Calculated properties

crystal; symmetry; system; expt.; functional; remark; result
LiNiOS; No. 156; -; -; r2SCAN; -; density of states N(E) averaged over approximately E_F ± 0.4 eV 0.522 states/eV per atom
PtNiSi2; Pmc21; -; -; PBEsol; -; "lattice parameter along the a axis 3.449 Å; lattice parameter b 5.780 Å; unit-cell edge length c 5.346 Å"
ZrOSe; No. 198; (001) surface plane, 11.6 Å film; -; LDA; doubtful: it includes the strain energy of another functional's geometry; surface formation energy 1.41 J m⁻²
SnGeSTe; Cm; (010) surface, 4.2 Å film; -; BLYP; -; theoretical minimum direct energy gap 1.350 eV
ordered Ga0.6Al0.4Sb; No. 160; (11-20) surface plane, 6.6 Å film; -; PBE; -; surface formation energy 0.51 J m⁻²
ZrTiS3Se; No. 156; -; -; LDA; -; density of states N(E) averaged over approximately E_F ± 0.4 eV 0.295 states/eV per atom
epsilon-InSe; No. 187; freestanding sheet, 3 layers; InSe (P-6m2): optical gap 1.9 eV (film, 2 layers, 300 K, photoluminescence); HSEsol; -; theoretical minimum direct energy gap 1.484 eV
hexagonal ReB2; No. 194; (10-10) surface plane, 7.5 Å film; -; PBE; doubtful: it includes the strain energy of another functional's geometry; surface formation energy 3.42 J m⁻²
LiBe2PbGe; No. 129; (100) surface plane, 7.9 Å film; -; PBEsol; -; density of states N(E) averaged over approximately E_F ± 0.2 eV 0.176 states/eV per atom
hexagonal GeSb2Te4; No. 166; (10-11) surface plane, 3.7 Å film; -; PBEsol; -; workfunction 4.99 eV
CuZnO2; No. 51; (110) surface plane, 6.0 Å film; -; PBEsol; -; workfunction 4.52 eV
InSbTe3; -; V_Te^{×} (next to 3 In and 3 Sb) in a sheet, 20-atom cell, from the pure elements; -; PBE; doubtful: it includes the strain energy of another functional's geometry; formation enthalpy 1.37 eV
MnAs; Pnma; (001) surface, 6.0 Å film; -; rev-vdW-DF2; -; "density of states N(E) averaged over approximately E_F ± 0.2 eV 0.803 states/eV per atom; spin polarisation near the Fermi level -31.65 %; largest on-site spin moment 2.752 Bohr magnetons"
ScGe; No. 63; (001) surface plane, 5.6 Å film; -; LDA; -; workfunction 3.57 eV
GaSBr; No. 59; freestanding sheet, 1 layer; -; LDA; -; formation energy per atom -0.89 eV per atom
AuAl; -; film, in (001) orientation,, about 12 Å thick, with Ge for the outermost Al; -; PBEsol; -; workfunction 4.51 eV
TaOs2Al; Fm-3m; (110) surface, 6.5 Å film; -; PBEsol; -; workfunction 4.85 eV
Ta3VO10; No. 38; Hf_Ta (site 3 of 3), 1 in 9; -; r2SCAN; doubtful; substitution energy E_sub 0.72 eV
zinc-blende HgSe; F-43m; (110) surface, 8.7 Å film; -; PBEsol+D3; doubtful: it includes the strain energy of another functional's geometry; surface formation energy 0.32 J m⁻²
BiSeI; No. 62; (010) surface plane, 6.3 Å film; BiSeI (Pnma): electron affinity 4.1 eV (film, UPS ionisation energy minus the measured optical gap); LDA; -; CBM depth below vacuum 4.45 eV
TiNb2TaC4; P2/m; neutral Nb-on-Ti antisite, 32-atom cell, from the pure elements; -; r2SCAN+rVV10; -; formation enthalpy 0.90 eV
hexagonal close-packed Zr; -; -; volume 23.28 Å³/atom (diffraction); PBE; -; cell volume per atom 23.3 Å³/atom
FeCo3PtNi3; No. 115; -; -; PBE; -; "density of states N(E) averaged over approximately E_F ± 0.4 eV 1.125 states/eV per atom; spin polarisation near the Fermi level -49.75 %; largest on-site spin moment 2.628 Bohr magnetons"
HfZrSi2O8; No. 119; Ga_Si (site 2 of 2), 16.7% Ga; -; PBEsol; doubtful: the moment doesn't fit the electron count, so bands are partly filled on this k-mesh; "net spin magnetisation per cell 0.768 Bohr magnetons; largest on-site spin moment 0.075 Bohr magnetons"